{"formula": "BaAg2SiSe4", "sg": "I-42m", "case": "+1.5% biaxial strain in the (001) plane", "xc": "HSE06", "lattice constant a [Å]": 7.205, "lattice constant c [Å]": 8.252, "density [g/cm³]": 5.404, "mean distance to the nearest neighbour [Å]": 2.539, "shortest distance from Ba to its first shell of neighbours [Å]": 3.415, "longest distance from Ba to its first shell of neighbours [Å]": 3.453, "observed": "unstrained BaAg2SiSe4 (tetragonal, I-42m): a = 7.066, c = 8.233 Å, density = 5.631 g/cm³ (calculated from X-ray cell)"}
{"formula": "Zr4B2SnGe", "sg": "P-6m2", "xc": "PET-MAD-S 1.6 (machine-learned potential)", "shear modulus (Hill average) [GPa]": 68.22, "Young's modulus (Hill average) [GPa]": 167.7, "elastic constant C11 [GPa]": 179.7, "elastic constant C12 [GPa]": 57.55, "elastic constant C13 [GPa]": 66.62, "elastic constant C33 [GPa]": 189.9}
{"formula": "Sr3CaSO3", "sg": "Amm2", "xc": "AM05", "formation energy [eV per atom]": -2.7}
{"formula": "scheelite LuVO4", "case": "shear strain of +1.5% between the [100] and [001] directions", "xc": "r2SCAN", "static dielectric constant": 16}
{"formula": "Hf2Ta2CN3", "sg": "P3m1", "xc": "optB88-vdW", "volume [Å³ per atom]": 11}
{"formula": "In2Ga2P3Bi", "sg": "R3m", "xc": "PBEsol", "formation energy [eV per atom]": -0.1}
{"formula": "Cu2Ga2Se3S", "sg": "C2", "xc": "r2SCAN", "hole mass (harmonic mean over directions) [m_e]": 0.281, "highest zone-centre vibration of the computed cell [cm⁻¹]": 327.3, "energy of mixing from CuGaSe2 and CuGaS2 in the I-42d structure [meV/atom]": 4.021}
{"formula": "NiSe2", "sg": "P-3m1", "xc": "LDA", "remark": "without LO-TO splitting", "highest zone-center phonon [cm⁻¹]": 275}
{"formula": "K2TaNbO6", "sg": "Imm2", "case": "(010) biaxial strain, ε = +2%", "xc": "MACE-MPA-0 (machine-learned potential)", "volume [Å³ per atom]": 14}
{"formula": "Ga3Al5As4Bi4", "sg": "R3m", "xc": "r2SCAN-L", "computed band gap [eV]": 0.0}
{"formula": "CsSrH2F", "sg": "P4/mmm", "xc": "PET-MAD-S 1.6+D3(BJ) (machine-learned potential)", "elastic constant C44 [GPa]": 14.15, "Poisson's ratio (Hill average)": 0.216, "longitudinal speed of sound in a polycrystal [km/s]": 3.755, "transverse speed of sound in a polycrystal [km/s]": 2.260, "elastic Debye temperature [K]": 265.7}
{"formula": "YZr2Rh", "sg": "P4mm", "xc": "r2SCAN", "remark": "doubtful", "Drude plasma energy (along c) [eV]": 2.775}
{"formula": "RbTlS2", "sg": "P-6m2", "xc": "PET-OMat-S (machine-learned potential)", "remark": "without LO-TO splitting", "highest zone-center phonon [cm⁻¹]": 468}
{"formula": "TiPtCu2", "sg": "P4/mmm", "case": "fixed HfPtCu2 cell", "xc": "PBEsol", "lowest optical phonon at the zone centre (negative if imaginary) [cm⁻¹]": 81.53}
{"formula": "AgInTe2", "sg": "I-42m", "case": "(110) biaxial strain, ε = +0.5%", "xc": "r2SCAN", "static dielectric constant": 11, "observed": "unstrained AgInTe2 (I-42d): static permittivity = 8.1 (300 K, E perpendicular to [111])"}
{"formula": "InAl2PAs2", "sg": "I-4m2", "case": "at 1 GPa", "xc": "r2SCAN", "lowest optical phonon at the zone centre (negative if imaginary) [cm⁻¹]": 69.31, "mean lattice thermal conductivity at 300 K [W/(m K)]": 22.50, "lattice thermal conductivity across the c axis at 300 K [W/(m K)]": 26.30, "mean lattice thermal conductivity at 300 K with a single isotope of each element [W/(m K)]": 22.54}
{"formula": "HfTaAl2", "sg": "P4/mmm", "xc": "SCAN", "density of states within about 0.2 eV of the Fermi level [states/eV per atom]": 0.579}
{"formula": "SrScAlTeSe3", "sg": "Aem2", "xc": "PBEsol", "lowest optical phonon at the zone centre (negative if imaginary) [cm⁻¹]": 47.73, "mean electronic relative permittivity": 6.909, "long-wavelength refractive index (mean over directions)": 2.629}
{"formula": "Hg4ZnSe2Te3", "sg": "R3m", "case": "(11-20) biaxial strain, ε = -3%", "xc": "Stillinger-Weber (force field)", "remark": "without LO-TO splitting", "highest zone-center phonon [cm⁻¹]": 297}
{"formula": "Li4HgN2", "sg": "R-3m", "xc": "PET-OMAD-S (machine-learned potential)", "formation energy [eV per atom]": -0.3}
{"formula": "chalcopyrite BeSiAs2", "xc": "r2SCAN50", "computed smallest direct gap [eV]": 3.702}
{"formula": "RuRh", "sg": "Pmma", "xc": "HSE06", "computed band gap [eV]": 0.0}
{"formula": "IrNi", "sg": "P4/mmm", "xc": "r2SCAN+rVV10", "resistivity times mean free path, ρλ (in the basal plane) [10⁻¹⁶ Ω m²]": 4.798, "resistivity times mean free path, ρλ (along c) [10⁻¹⁶ Ω m²]": 5.238}
{"formula": "2H-GaP", "case": "(11-20) biaxial strain, ε = +3%", "xc": "HSE06", "computed smallest direct gap [eV]": 2.077, "observed": "GaP (P63mc): band gap = 2.19 eV (nanostructure, film, 10 K, photoluminescence excitation)"}
{"formula": "SrCa2PbSe4", "sg": "P2/m", "xc": "r2SCAN", "mean distance from Se to its 6 nearest neighbours [Å]": 3.046}
{"formula": "Bi2Se2IBr", "sg": "Pm", "case": "+0.8% uniaxial strain along [001]", "xc": "r2SCAN+D3(BJ)", "remark": "without LO-TO splitting", "highest zone-center phonon [cm⁻¹]": 179}
{"formula": "VHfCN", "sg": "I-4m2", "xc": "PBEsol", "density of states within about 0.2 eV of the Fermi level [states/eV per atom]": 0.437, "shear modulus (Hill average) [GPa]": 189.2, "Young's modulus (Hill average) [GPa]": 461.5, "elastic constant C11 [GPa]": 612.1, "elastic constant C12 [GPa]": 130.7, "elastic constant C13 [GPa]": 104.3}
{"formula": "KHI2", "sg": "I4/mcm", "case": "(001) biaxial strain, ε = -1.5%", "xc": "r2SCAN", "strain normal to the (001) plane [%]": 1.242}
{"formula": "Pt2Te", "sg": "P63/mmc", "case": "+4.5% uniaxial strain along [1-100]", "xc": "PBEsol", "remark": "without LO-TO splitting", "highest zone-center phonon [cm⁻¹]": 166}
{"formula": "LaAuZn2Al", "sg": "Imm2", "xc": "HSE06", "density of states within about 0.2 eV of the Fermi level [states/eV per atom]": 0.488}
{"formula": "HfTiGe2O8", "sg": "I-4", "xc": "HSE06", "computed band gap [eV]": 4.3}
{"formula": "MgAg2Te2", "sg": "P-3m1", "xc": "PBEsol", "bulk modulus [GPa]": 57}